Computed values

PBE+D3 predicts that HgTe in P3221 (+2.25% biaxial strain in the (0001) plane, other dimensions held) (remark: without LO-TO splitting) has a highest optical phonon frequency at Γ of 173 1/cm. In experiments on HgTe (zinc blende, F-43m), the highest zone-centre phonon is 116 cm⁻¹ (film, 1.5 K, resonant Raman scattering).
DFT (PBE) predicts that ordered AlP₀.₅Sb₀.₅ in R3m, no. 160 (+2.4% shear strain between [1-100] and [11-20]) (remark: without LO-TO splitting) has a highest optical phonon frequency at Γ of 405 1/cm.
SevenNet-l3i5 (machine-learned potential) predicts that LiSbTi₂S₆ in R3, no. 146 (remark: without LO-TO splitting) has a highest optical phonon frequency at Γ of 320 1/cm.
SevenNet-l3i5 (machine-learned potential) gives NaBaLaTeO₆ in F4̄3m, no. 216 (remark: without LO-TO splitting) a highest optical phonon frequency at Γ of 730 1/cm.
DFT (PBEsol) gives LiPd in P6̄m2, no. 187 (-1.5% biaxial strain in the (10-10) plane) (remark: without LO-TO splitting) a highest optical phonon frequency at Γ of 439 1/cm.
Buckingham (force field) predicts that rutile (TiO₂) (+2.25% biaxial strain in the (001) plane) (remark: without LO-TO splitting) has a highest optical phonon frequency at Γ of 807 1/cm. In experiments on unstrained TiO2 (rutile, P42/mnm), the highest zone-centre phonon is 826 cm⁻¹ (Raman-active B2g mode).
MACE-MPA-0+D3(BJ) (machine-learned potential) gives 1T-SnSe₂ in P3̄m1, no. 164 (+1.5% uniaxial strain along [1-100]) (remark: without LO-TO splitting) a highest optical phonon frequency at Γ of 210 1/cm.
SevenNet-l3i5 (machine-learned potential) gives Ba₂AgSb in Fm3̄m, no. 225 (+1.5% biaxial strain in the (001) plane) (remark: without LO-TO splitting) a highest optical phonon frequency at Γ of 73 1/cm.
DFT (LDA) predicts that NiAs-type MnSe in P6₃/mmc, no. 194 (+2% biaxial strain in the (0001) plane) (remark: without LO-TO splitting) has a highest optical phonon frequency at Γ of 195 1/cm.
DFT (LDA) gives LaAgO2 in R-3m (remark: without LO-TO splitting) a highest optical phonon frequency at Γ of 606 1/cm.
BLYP predicts that AlN (remark: without LO-TO splitting) has a highest optical phonon frequency at Γ of 709 1/cm. Experimentally, AlN (F-43m) has a highest zone-centre phonon of 646 cm⁻¹ (film, infrared spectroscopic ellipsometry).
MACE-MPA-0 (machine-learned potential) gives MnPtFe6 in P4/mmm (remark: without LO-TO splitting) a highest optical phonon frequency at Γ of 211 1/cm.